- RuPt6Ni in P4/mmm, in the unit cell of RuIr6Ni: r2SCAN bulk modulus 327 GPa
- VFe in P4/nmm: PBEsol formation energy -0.14 eV/atom
- potassium cobalt trifluoride in P4/mmm, -0.75% uniaxial strain parallel to [001]: PBEsol volume 13.0 Å³/atom [experiment: unstrained KCoF3 (Pm-3m): volume = 13.49 Å³/atom (diffraction)]
- Sr4Ni3PtIn4 in Pm: PBEsol volume 22.8 Å³/atom
- Mg3Zn3Se5Te in P3m1: LDA calculated band gap 1.06 eV
- ullmannite-type IrBiSe, +1.6% uniaxial strain parallel to [111]: MS1 calculated band gap 0.61 eV
- Ta2TiSiC4 in P3m1, P3m1 ordering, 10% unlike pairs: PBEsol calculated band gap 0.00 eV
- CaYCo2Al in Imm2: vdW-DF-cx volume 18.2 Å³/atom
- rubidium dibromoiodide in R-3m: PET-OMat-S (machine-learned potential) lowest optical phonon at the zone centre (negative if imaginary) 44.66 cm⁻¹
- MgMnIn4Se8 in R3m: HSE06 (remark: not the ground state) magnetic moment 0.36 μB/atom
- Zn5MnPt6 in Immm: HSE06 (remark: not the ground state) volume 14.4 Å³/atom
- V2Ta3W2C7 in R3m: SevenNet-l3i5 (machine-learned potential) (remark: without LO-TO splitting) highest zone-center phonon 676 cm-1